Q: What does HSE06 hybrid DFT give for SnGeTeSe (Cm, No. 8)?
A: The calculated band gap is 0.37 eV.

Task: estimate the GGA-PBE result for Au2CuSn3 (P63/mcm, No. 193) (+2% biaxial strain in the (0001) plane).
Answer: volume per atom 23.4 Å³ per atom

Task: estimate the DFT-LDA result for a sheet of ScBCO.
Answer: min. optical phonon freq. at Γ (imag. as negative) -130.8 cm-1

Task: estimate the GGA-PBEsol result for FeSi-type RuGe (-2% uniaxial strain along [110]).
Answer: strain energy 4.571 meV atom⁻¹ and axial stress under uniaxial loading (tensile positive) -5.120 GPa

Task: estimate the PBEsol+SOC result for ordered Ta0.25Nb0.75P (Pmm2, No. 25) (remark: doubtful: the k-mesh, or the interpolation on it, may be too coarse).
Answer: mean density of states in a window of roughly ±0.2 eV centred on E_F 0.120 states/eV per atom

Q: What does rev-vdW-DF2 give for Sn3S2Se (C2/m, No. 12) (-2% uniaxial strain along [001])?
A: The strain energy is 1.980 meV atom⁻¹ and the axial stress under uniaxial loading (tensile positive) is -1.235 GPa.

Task: estimate the GGA-PBE result for MgHg3ZnTe5 (Cm, No. 8) (on the lattice of MgCd3ZnTe5).
Answer: calculated band gap 0.17 eV

Q: What does r2SCAN meta-GGA give for Ag (Fm-3m)?
A: The volume per atom is 17.3 Å³ per atom.
Measurements on it find a volume of 16.87 Å³/atom (diffraction).

Task: estimate the AM05 result for TaMo3S6Se2 (Imm2, No. 44) (remark: doubtful).
Answer: mean density of states in a window of roughly ±0.4 eV centred on E_F 0.235 states/eV per atom

Q: What does GGA-PBE give for PbNbO3 (Pm-3m)?
A: The mean density of states in a window of roughly ±0.2 eV centred on E_F is 0.378 states/eV per atom.

Q: What does r²SCAN+rVV10 give for TaWMo (P3m1, No. 156)?
A: The mean density of states in a window of roughly ±0.2 eV centred on E_F is 0.441 states/eV per atom and the mean magnitude of the group velocity on the Fermi surface is 7.401 10⁵ m/s.

Q: What does rev-vdW-DF2 give for WNb3STe7 (Pm)?
A: The volume per atom is 25.3 Å³ per atom.